DFT results

tetragonal Zr$_2$As (I4/mmm), ε_[001] = +2%, uniaxial
functional: r2SCAN meta-GGA
density of states within about 0.2 eV of the Fermi energy: 0.556 states/eV per atom
strain energy: 4.706 meV atom⁻¹
uniaxial stress (+ tensile, − compressive): 3.792 GPa

trigonal Na$_2$TeI$_6$ (P$\bar{3}$1m), cell parameters taken from Ag$_2$TeI$_6$
functional: rVV10
lowest zone-centre optic mode frequency (negative when imaginary): 21.43 cm^-1

tetragonal Sr$_2$MgNSb (P4/mmm)
functional: HSE06 hybrid DFT
remark: doubtful: it includes the strain energy of another functional's geometry
ΔE$_{mix}$ vs. Pm$\bar{3}$m Sr$_3$NSb and Pm$\bar{3}$m Mg$_3$NSb: 34.37 meV atom⁻¹

Si5C (P-6m2), -3% uniaxial strain along [1-100], other dimensions held
functional: DFT (PBEsol)
density of states within about 0.4 eV of the Fermi energy: 0.170 states/eV per atom
strain energy: 7.598 meV atom⁻¹
uniaxial stress (+ tensile, − compressive): -5.141 GPa

rhombohedral LaZnAuAg (R3m)
functional: mBEEF
density of states within about 0.2 eV of the Fermi energy: 0.675 states/eV per atom
average v$_F$: 4.700 10⁵ m/s

TiAuIn2 (P4/mmm), -1.2% uniaxial strain along [001]
functional: MS2
density of states within about 0.2 eV of the Fermi energy: 0.531 states/eV per atom
average v$_F$: 4.540 10⁵ m/s
strain energy: 0.998 meV atom⁻¹
uniaxial stress (+ tensile, − compressive): -1.321 GPa

wolframite-type magnesium molybdate, pressurized to 6 GPa
functional: r2SCAN meta-GGA
atomic volume: 10 Å³/atom
experiment: MgMoO4 (C2/m) at ambient pressure: volume 13.23 Å³/atom (293 K, diffraction)

La2RhAu (Amm2)
functional: r2SCAN meta-GGA
formation energy per atom: -0.8 eV atom⁻¹

orthorhombic Cu$_2$CdSnS$_2$Te$_2$ (Fmm2)
functional: DFT (PBEsol)
bulk elastic modulus: 60 GPa

Rb2ThPbS4 (P2/m)
functional: MACE-MPA-0+D3(BJ) (machine-learned potential)
atomic volume: 30 Å³/atom

MgZnSe2 (R-3m)
functional: DFT (PBEsol)
atomic volume: 19 Å³/atom

trigonal YTlPbI$_6$ (P312)
functional: HSE06 hybrid DFT
lowest zone-centre optic mode frequency (negative when imaginary): 12.72 cm^-1

pyrite-type magnesium dioxide, ε_[001] = +3%, uniaxial
functional: DFT (PBEsol)
atomic volume: 10 Å³/atom

hexagonal MgCuAl (P$\bar{6}$2m)
functional: HSE06 hybrid DFT
calculated bandgap energy: 0.0 eV

MgAgInAl (Cm)
functional: DFT (PBEsol)
lowest zone-centre optic mode frequency (negative when imaginary): 94.73 cm^-1
dimensionless electron–phonon coupling λ$_{el}$-ph: 0.303
electron mean free path at room temperature: 17.41 nm

monoclinic Ta$_2$V$_2$AlSn (C2/m)
functional: HSE06 hybrid DFT
calculated bandgap energy: 0.0 eV

Hf3STe2Se3 (P1)
functional: r2SCAN+D3(BJ)
formation energy per atom: -1.4 eV atom⁻¹

cubic NiAlSb (F$\bar{4}$3m)
functional: HSE06 hybrid DFT
formation energy per atom: -0.4 eV atom⁻¹

rhombohedral K$_3$AgC$_4$N$_4$ (R3c)
functional: r2SCAN meta-GGA
atomic volume: 20 Å³/atom

hexagonal magnesium monosulfide (MgS) (P6$_3$mc)
functional: DFT (PBEsol)
lowest zone-centre optic mode frequency (negative when imaginary): 17.50 cm^-1
one-third of the trace of the high-frequency dielectric tensor: 4.144
mean long-wavelength refractive index: 2.036
birefringence (n$_e$ − n$_o$): 0.003
experiment: MgS (B1, Fm-3m): refractive index 2.271 (at 589 nm); MgS (rock salt, Fm-3m): electronic permittivity 5.1

rhombohedral germanium(II) selenide (GeSe) (R$\bar{3}$m), cell parameters taken from GeTe
functional: HSE06 hybrid DFT
calculated bandgap energy: 0.7 eV
experiment: unstrained GeSe (orthorhombic, Pnma): band gap 1.16 eV

MoP2 (Cmc21), +4.5% shear strain between [001] and [010]
functional: DFT (PBEsol)
remark: doubtful
dimensionless electron–phonon coupling λ$_{el}$-ph: 0.181
electron mean free path at room temperature: 15.88 nm

monoclinic ordered Mg$_{0.25}$Cd$_{0.25}$Zn$_{0.5}$S (Cm)
functional: r2SCAN meta-GGA
atomic volume: 22 Å³/atom

orthorhombic ordered YSc$_{0.5}$In$_{0.5}$N$_2$ (Cmmm)
functional: DFT (PBEsol)
reciprocal of the direction-averaged inverse hole effective mass: 0.365 m0
Hill shear modulus: 116.5 GPa
Hill-averaged Young's modulus: 286.7 GPa
Poisson's ratio ν$_H$ in the Hill approximation: 0.230
polycrystalline longitudinal elastic wave velocity v$_l$: 7.322 km/s

tetragonal RuSn$_2$ (I4/mcm)
functional: PET-OMat-S (machine-learned potential)
atomic volume: 20 Å³/atom
experiment: volume 19.37 Å³/atom (diffraction)

monoclinic Ba$_2$AgAuO$_4$ (C2/m), [100]–[001] shear strain: +3.38%
functional: rev-vdW-DF2
remark: without LO-TO splitting
maximum zone-center phonon frequency (no LO-TO splitting): 537 cm^-1

rhombohedral ScNbC$_2$ (R$\bar{3}$m)
functional: DFT-LDA
density of states within about 0.2 eV of the Fermi energy: 0.160 states/eV per atom
average v$_F$: 5.303 10⁵ m/s

BaSrBiBr (R-3m)
functional: DFT (PBEsol)
static dielectric constant κ: 12

tetragonal RbCl$_2$F (P4/mmm), ε_[100] = +0.5%, uniaxial
functional: BEEF-vdW
strain energy: 0.015 meV atom⁻¹
uniaxial stress (+ tensile, − compressive): 0.122 GPa

trigonal Al$_2$TaC$_3$ (P$\bar{3}$m1)
functional: PET-OMat-S (machine-learned potential)
formation energy per atom: 0.1 eV atom⁻¹

monoclinic ordered RhAsSe$_{0.25}$S$_{0.75}$ (Cm)
functional: r2SCAN meta-GGA
formation energy per atom: -0.7 eV atom⁻¹

rhombohedral MgB$_2$GeO$_6$ (R$\bar{3}$)
functional: r2SCAN meta-GGA
a-axis length: 4.573 Å
c: 14.40 Å
density: 4.097 g/cm^3
nearest-neighbor distance averaged over all atoms: 1.502 Å